Calculated properties

With DFT (r2SCAN), we obtain for a 2D sheet of 6R-TaSe$_{2}$ (#160) (N = 3 layers) (remark: doubtful) a work function of 4.8 eV. Measurements on TaSe2 (P63/mmc) find a work function of 5.5 eV (film, 4 layers, in-situ ultraviolet photoemission).

Calculations on orthorhombic ordered AlAs$_{0.75}$Sb$_{0.25}$ (#25) with DFT (PBE) (remark: doubtful) yield a mean electronic relative permittivity of 10.49.

With WC, we obtain for the (001) surface of TiO$_{2}$-II (9.8 Å thick film) (remark: doubtful: it includes the strain energy of another functional's geometry) a surface energy of 1.1 J/m2. As measured, TiO2 (rutile, P42/mnm) has a mean surface energy of 2.2 J/m² (surface enthalpy).

With DFT (PBE), we obtain for cubic Rh$_{2}$Y (#227) a density of states within about 0.4 eV of the Fermi level of 0.699 states/eV per atom.

With HSE06@PBE, we obtain for the point defect $\mathrm{V_{Pt}}^{0}$ in cubic PtYSb (#216) (24-atom supercell) a theoretical widest gap near the Fermi level of 0.318 eV and a theoretical gap between filled and empty levels of 0.318 eV. In experiments on undoped PtYSb (F-43m), the band gap is 0.16 eV (high-temperature resistivity).

Calculations on cubic ordered Sn$_{0.5}$Ge$_{0.5}$ (#216) with DFT (PBE) yield a density of states within about 0.4 eV of the Fermi level of 0.071 states/eV per atom.

Calculations on the point defect $\mathrm{V_{Nb}}^{0}$ (3-fold site) in trigonal NbTaCN (#143) (36-atom supercell) with DFT (PBE) yield a density of states within about 0.4 eV of the Fermi level of 0.297 states/eV per atom.

With r²SCAN+rVV10, we obtain for the point defect $\mathrm{V_{N}}^{0}$ (site 2 of 8) in monoclinic Ge$_{2}$SiN$_{4}$ (#6) (42-atom supercell) a net spin moment of the cell of 1 μB and a largest spin moment on one atom of 0.107 μB.